Computed values

Within r2SCAN meta-GGA, VTaTi2C4 (P63/mmc, No. 194) is found to have a calculated band gap of 0.00 eV.
BeGa2GeN4 (Pmn21) was studied in r2SCAN meta-GGA, where its net magnetic moment equals 0.00 μB per atom.
SrSiB2O6 (R-3, No. 148) was studied in G0W0 with spin-orbit coupling, where its calculated band gap equals 9.02 eV.
ordered Cd0.25Zn0.75Se (Pmn21, No. 31) was studied in r2SCAN+rVV10, where its calculated band gap equals 1.64 eV. Experiment gives Cd0.25Zn0.75Se (alloy, F-43m) a band gap of 2.46 eV (film, 15 K, photoluminescence).
Within GW (G₀W₀@r2SCAN), Al6Sr6LiSbO18 (R-3, No. 148) (start: r²SCAN) is found to have a calculated band gap of 6.63 eV.
HfO2 (P42/nmc) was studied in HSE06 hybrid DFT, where its calculated least direct gap equals 6.42 eV, its density equals 10.54 g/cm³ and its energy above competing phases equals 50 meV/atom. In experiments on HfO2 (phase not stated), the smallest direct gap is 5.9 eV. In experiments on HfO2 (tetragonal, P42/nmc), the density is 10.01 g/cm³ (high-temperature phase).
CoMgB4 (Pbam, No. 55) was studied in phonons alone in PBEsol, at 300 K, where its mean free path of electrons at 300 K equals 13.3 nm.
Within r2SCAN with the gap of HSE06, with independent particles, SnAg3Ge4P6 (Fmm2, No. 42) is found to have a film's extinction coefficient k at 365 nm of 2.51 and a film's refractive index n at 365 nm of 4.05.
Bi3MnBaLi (P4/nmm, No. 129) was studied in r2SCAN+rVV10, where its density equals 7.71 g/cm³, its energy above competing phases equals 17 meV/atom, its cohesive energy equals 3.05 eV/atom and its states at Fermi level equals 0.25 per eV per atom.
Within r2SCAN+rVV10, rock-salt silver(I) fluoride (Fm-3m, No. 225) is found to have a volume of 14.6 Å³ per atom. When AgF (Fm-3m) is measured, the volume is 14.89 Å³/atom (diffraction).
Within r2SCAN meta-GGA, sodium peroxide (P-62m, No. 189) is found to have a net magnetic moment of 0.00 μB per atom.
Ga4ZnTaHfGe (P2, No. 3) was studied in r2SCAN meta-GGA, where its volume equals 16.0 Å³ per atom.
ordered Sn0.125Ge0.375Si0.5 (I-42m, No. 121) was studied in r2SCAN meta-GGA, where its formation energy equals 0.07 eV per atom.
ice XI (water) was studied in HSE06 hybrid DFT, where its calculated least direct gap equals 7.51 eV. Experimentally, H2O (ice, P63/mmc) has an optical gap of 7.4 eV (ultraviolet absorption edge).
Sn2Ag3Si3P6 (I-43m, No. 217) was studied in r2SCAN+rVV10, where its formation energy equals -0.17 eV per atom.
LaCa2GeN (P4/mbm, No. 127) was studied in r2SCAN meta-GGA, where its volume equals 23.0 Å³ per atom.
Within r2SCAN meta-GGA, Zr2AlSc2MgN6 (C2/m, No. 12) is found to have a density of 5.12 g/cm³, an energy above competing phases of 125 meV/atom, a cohesive energy of 6.21 eV/atom and a states at Fermi level of 0.14 per eV per atom.
Within DFT (PBEsol), the (001) surface plane of TlLiS (P4/nmm, No. 129) is found to have a surface energy of 0.09 J/m².
Within r2SCAN meta-GGA, Zr7Al2ZnN11 (Cm, No. 8) (wavelength: 555, thickness: 200) is found to have a least plasma energy over polarisations of 0.13 eV, a ratio of the second-greatest to the greatest of the three principal plasma energies of 0.95, a reflectance at 555 nm of 14 %, a lightness L* of 46, a redness a* of 6 and a yellowness b* of -11.
Within r2SCAN meta-GGA, NiInO3 (P63/mmc) is found to have a bulk modulus of 194 GPa.
Th6Rb12P2Se17 (P1, No. 1) was studied in r2SCAN+rVV10, where its calculated band gap equals 1.39 eV.
Within r2SCAN+U, Ti2Cu3Na6GeO12 (P-1, No. 2) (remark: without LO-TO splitting) is found to have a highest zone-center phonon frequency of 645 cm⁻¹.
Si3BC3P (R3m, No. 160) was studied in r2SCAN+rVV10, where its density equals 3.16 g/cm³, its energy above competing phases equals 77 meV/atom and its cohesive energy equals 6.22 eV/atom.
HfScBa2O6 (Fm-3m, No. 225) was studied in r2SCAN meta-GGA, where its spin polarisation of the current, negative for the minority spin equals -100 %, its lowest plasma frequency of any direction equals 1.97 eV, its highest plasma frequency of any direction equals 1.97 eV, its resistivity times mean free path equals 29.0 10⁻¹⁶ Ω m², its resistivity times mean free path, along the best axis equals 29.0 10⁻¹⁶ Ω m² and its resistivity times mean free path, along the worst axis equals 29.0 10⁻¹⁶ Ω m².
Within r2SCAN+U, CrHfSbO6 (P-31c) is found to have a largest atomic moment of 2.43 μB, a magnetisation of 0.00 T and a lead of parallel spins over the best other order of -4 meV per magnetic atom.
wolframite-type InVO4 (P2/c) was studied in r2SCAN with independent particles and G0W0's gap, where absorption reaches 1 per μm, where its photon energy at which absorption reaches 1 per μm equals 3.13 eV.
CoMn2N3 (P-3m1) was studied in r2SCAN meta-GGA, where its density equals 6.73 g/cm³, its energy above competing phases equals 91 meV/atom, its cohesive energy equals 4.56 eV/atom and its states at Fermi level equals 0.30 per eV per atom.
Within r2SCAN+rVV10, Ga8Sr4Ge15 (R3, No. 146) is found to have a bulk modulus of 60 GPa. Experimentally, Ga8Sr4Ge15 (clathrate, Pm-3n) has a bulk modulus of 64 GPa (298 K, RM).
Within MPB, on r2SCAN with the gap of HSE06, Al2MgSi3O10 (P-1, No. 2) is found to have a shortest wavelength at which a waveguide's dispersion is anomalous of 509 nm.
Within r2SCAN+rVV10, A15 BiNb3 is found to have a formation energy of -0.07 eV per atom.
Within r2SCAN meta-GGA, ScAuO2 (R-3m, No. 166) (temperature: 300) is found to have a lattice thermal conductivity in its best direction at 300 K by the Boltzmann equation in r2SCAN of 21.60 W/(m K), a mean lattice thermal conductivity with one isotope of each element at 300 K by the Boltzmann equation in r2SCAN of 17.55 W/(m K), a share of the heat-carrying phonons' scattering that is by four-phonon collisions at 300 K by the Boltzmann equation in r2SCAN of 13.6 %, a free path beyond which half of the heat is carried at 300 K by the Boltzmann equation in r2SCAN of 41.5 nm, a lattice thermal conductivity along a at 300 K by the Boltzmann equation in r2SCAN of 15.52 W/(m K) and a lattice thermal conductivity along b at 300 K by the Boltzmann equation in r2SCAN of 15.52 W/(m K).
CsCuO2 (R-3) was studied in r2SCAN+U, where its volume equals 20.2 Å³ per atom. Experimentally, CsCuO2 (Cmcm) has a volume of 21.59 Å³/atom (diffraction).